Calculated properties

ZrPtP2F2 [Pm], isolated sheet, 1-layer slab by rev-vdW-DF2 (remark: doubtful) → workfunction 4.99 eV
Li3YBi2 [P-3m1], (10-10) surface, 16.1 Å film by PBEsol → workfunction 3.64 eV
BaIn4, (100)-cut slab, roughly 7 Å in thickness, outermost In sites occupied by Mg by PBEsol → workfunction 3.38 eV
TiOCl [Pmmn], sheet, 1 layer by rev-vdW-DF2 (remark: doubtful) → workfunction 5.35 eV
(11-20) MoRuN2 surface [P6_3/mmc], d_slab = 4.3 Å by optB88-vdW → workfunction 4.69 eV
(100) D023 ZrAl3 surface, d_slab = 8.0 Å by r2SCAN+D3(BJ) → workfunction 4.30 eV; vs experiment: ZrAl3 (phase not stated): work function = 3.31 eV (1400 K, approximate)
HfTeS2, tellurium-site bismuth in a sheet, 25% Bi-doped by PBE (remark: doubtful) → workfunction 4.61 eV
GeBiSbSe4 [R3m], sheet, 2 layers by HSE06 (remark: doubtful: the step to a band edge, which was taken from another method's bands, may not hold here) → workfunction 4.88 eV
(11-20) ZrTi2NbN4 surface [R3m], d_slab = 4.6 Å by PBEsol → workfunction 3.36 eV
(010) Mo2GeSi3 surface [Amm2], d_slab = 9.1 Å by PBEsol → workfunction 4.29 eV
BaAl4, (100)-cut slab, roughly 9 Å in thickness, outermost Al sites occupied by Zn by PBE → workfunction 3.32 eV
(110) VWGe2Si2 surface [P4/mmm], d_slab = 9.1 Å by PBEsol → workfunction 4.31 eV
ScAu2, (001)-cut slab, thickness t ≈ 13 Å by RPBE → workfunction 4.65 eV
Ag, (0001)-cut slab, roughly 14 Å in thickness, outermost Ag sites occupied by Cu by PBE → workfunction 4.30 eV
PtFe3, (111)-cut slab, roughly 8 Å in thickness, outermost Pt sites occupied by Ni by PBEsol → workfunction 4.82 eV
(001) B1 NbC surface, d_slab = 6.7 Å by PBE → workfunction 3.50 eV; vs experiment: NbC (Fm-3m): work function = 4.1 eV